Simulation summary

## tetragonal Au<sub>2</sub>Cu<sub>3</sub> (No. 139), at 12 GPa
GGA-PBEsol results
lowest optical phonon frequency at Γ (imaginary shown as negative): 95.00 cm-1

## rhombohedral Cl<sub>6</sub>SnZr (No. 148)
PET-MAD-S 1.6 (machine-learned potential) results
lowest optical phonon frequency at Γ (imaginary shown as negative): 40.37 cm-1

## orthorhombic GaNb (No. 63), (010)-plane biaxial strain: -1.5%
GGA-PBEsol results
average band velocity magnitude at E<sub>F</sub>: 4.649 10⁵ m/s
energy relative to the unstrained structure: 7.743 meV/atom
average in-plane stress (tensile positive): -5.167 GPa

## Ga5P2Sb3 (I-4m2)
DFT-LDA results
volume per atom: 24.3 A^3/atom

## NbSi (Pnma)
TPSS results
mean density of states in a window of roughly ±0.2 eV centred on E<sub>F</sub>: 0.549 states/eV per atom

## rhombohedral Ga<sub>2</sub>LiSc (No. 166), cell parameters taken from ScCuGa<sub>2</sub>
r²SCAN results
ρλ figure of merit for basal-plane transport: 16.53 10⁻¹⁶ Ω m²
ρλ figure of merit for c-axis transport: 15.02 10⁻¹⁶ Ω m²

## trigonal Hf<sub>3</sub>SSe<sub>2</sub>Te<sub>3</sub> (No. 156), (0001)-plane biaxial strain: -4.5%
r2SCAN+D3(BJ) results
lowest optical phonon frequency at Γ (imaginary shown as negative): 17.97 cm-1

## inverse Heusler CoFe<sub>2</sub>Si (No. 216), (001)-plane biaxial strain: +0.75%
r²SCAN results
lowest optical phonon frequency at Γ (imaginary shown as negative): 267.1 cm-1

## Mn2NiSn (F-43m)
GGA-PBEsol results
remark: not the ground state
volume per atom: 13.1 A^3/atom

## rhombohedral CsIrTe<sub>2</sub> (No. 166)
SevenNet-l3i5 (machine-learned potential) results
remark: without LO-TO splitting
top zone-centre optical mode: 155 cm-1

## BaSrNi4 (Immm)
SG4 results
volume per atom: 20.1 A^3/atom

## monoclinic BrGaI<sub>2</sub> (No. 12), at 3 GPa
PET-OMAD-S+D3(BJ) (machine-learned potential) results
volume per atom: 30.5 A^3/atom

## rhombohedral BBr<sub>2</sub>O<sub>3</sub>RbZn<sub>2</sub> (No. 155)
r²SCAN results
remark: doubtful: two programs disagree under PBEsol
birefringence (n<sub>e</sub> − n<sub>o</sub>): 0.036

## rhombohedral ordered PbS<sub>0.2</sub>Se<sub>0.6</sub>Te<sub>0.2</sub> (No. 160)
GGA-PBEsol results
volume per atom: 28.8 A^3/atom

## cubic O<sub>4</sub>VZn<sub>2</sub> (No. 227)
r²SCAN results
formation energy: -1.98 eV/atom

## monoclinic AcCs<sub>2</sub>LaS<sub>3</sub>Se (No. 6)
B3PW91 results
calculated E<sub>gap</sub>: 3.73 eV

## tetragonal AgGaO<sub>2</sub> (No. 122)
r²SCAN results
volume per atom: 13.5 A^3/atom
experiment: AgGaO2 (Pna21): volume 13.59 Å³/atom (293 K, diffraction)

## CaCdRuZn3 (R3m)
r2SCAN+D3(BJ) results
calculated E<sub>gap</sub>: 0.00 eV

## monoclinic Br<sub>2</sub>INbO (No. 5)
r²SCAN results
average electron effective mass: 3.75 mₑ

## tetragonal Ag<sub>2</sub>CdTe<sub>4</sub>V (No. 121)
HSE results
formation energy: -0.33 eV/atom

## tetragonal AgInS<sub>4</sub>Zn<sub>2</sub> (No. 121)
GGA-PBEsol results
θ<sub>D</sub> from the mean sound velocity: 273.0 K

## tetragonal MgN<sub>4</sub>Sc<sub>2</sub>Sn (No. 121)
GGA-PBEsol results
reciprocal of the direction-averaged inverse hole effective mass: 1.646 mₑ
isotropic shear modulus μ (Hill approximation): 46.41 GPa
Young's modulus (Voigt–Reuss–Hill average): 124.9 GPa
C<sub>11</sub>: 166.2 GPa
C<sub>12</sub>: 119.6 GPa

## hexagonal Pt<sub>3</sub>W (No. 194)
r²SCAN results
crystallographic density D<sub>x</sub>: 20.90 g/cm3
avg. NN distance r<sub>NN</sub>: 2.700 angstrom
a-axis lattice constant: 5.526 angstrom
lattice parameter c: 4.622 angstrom
average distance from the Pt site to its 12 nearest neighbors: 2.790 angstrom

## MnS (Cmc21), on the lattice of MnSe
PBEsol+DMFT results
calculated E<sub>gap</sub>: 2.92 eV